C7H6N4Zn (C2/c): calculated and measured properties

Volume
- calculated, r2SCAN+rVV10: 11.68 Å³/atom
- lab: 12.12 Å³/atom (298 K, diffraction)